compound & symmetry & case & theory & bulk modulus [GPa] & measured \\
\hline
YU$_{2}$S$_{2}$ & No. 164 & - & r2SCAN & 108 & - \\
Sc$_{2}$MgAl & No. 225 & - & r2SCAN & 68 & - \\
Sc2Co2Sn & P4/mbm & no spin & r2SCAN & 113 & - \\
TiCuSi & No. 62 & - & r2SCAN & 162 & - \\
AlO$_{2}$H & No. 58 & - & PBE & 208 & AlO2H (phase not stated): bulk modulus = 134 GPa \\
orthorhombic ReO$_{2}$ & - & spin-paired calculation & r2SCAN & 305 & - \\
Cu2MgSiS4 & Pmn21 & - & r2SCAN & 80 & - \\
CaNi$_{2}$Ge & No. 194 & - & r2SCAN & 83 & - \\
WReNi2Ir2 & P21/m & - & r2SCAN & 325 & - \\
FeCoBeP & P4/nmm & - & PBE & 246 & - \\
SmZn$_{2}$ & No. 74 & - & PBE & 59 & - \\
K$_{4}$HgAs$_{2}$ & No. 166 & - & r2SCAN+rVV10 & 18 & - \\
Ta2Os4BeSi & P4/mmm & - & r2SCAN & 301 & - \\
SrPdF$_{6}$ & No. 166 & - & r2SCAN & 65 & - \\
Dion–Jacobson layered perovskite CsLaNb$_{2}$O$_{7}$ & - & - & r2SCAN & 83 & - \\
C1b MnRhSb & - & - & r2SCAN & 121 & - \\
LaO$_{2}$H & No. 140 & - & r2SCAN+rVV10 & 155 & - \\
La$_{3}$BiO$_{4}$Cl$_{4}$ & No. 38 & - & r2SCAN+rVV10 & 77 & - \\
elpasolite Cs$_{2}$KCoF$_{6}$ & - & - & r2SCAN & 43 & - \\
HeCdV2O6 & C2/m & - & r2SCAN+rVV10 & 45 & - \\
PrFeB$_{4}$ & No. 65 & - & PBE & 185 & - \\
Y$_{4}$B$_{3}$C$_{4}$ & No. 2 & spin-paired calculation & r2SCAN & 102 & - \\
rutile VO$_{2}$ & No. 136 & - & PBE & 226 & VO2 (monoclinic M1, P21/c): bulk modulus = 194 GPa (single crystal, 300 K, single-crystal XRD equation of state) \\
Zr$_{2}$GeH & No. 140 & - & r2SCAN & 138 & - \\
Ruddlesden–Popper Li$_{2}$SrNb$_{2}$O$_{7}$ & No. 139 & - & r2SCAN & 115 & - \\
Cs$_{2}$CrF$_{5}$ & No. 123 & - & r2SCAN+U & 27 & - \\
YRhSi & No. 62 & - & r2SCAN & 131 & - \\
VCo$_{2}$B$_{4}$ & No. 71 & - & r2SCAN & 311 & - \\
fluorite TiO$_{2}$ & - & - & PBE & 249 & TiO2 (rutile, P42/mnm): bulk modulus = 215 GPa \\
Rb$_{2}$PtF$_{6}$ & No. 164 & - & r2SCAN+rVV10 & 36 & - \\
V2N & Pnma & - & r2SCAN & 267 & - \\
La3Sb2Te & Immm & - & r2SCAN & 57 & - \\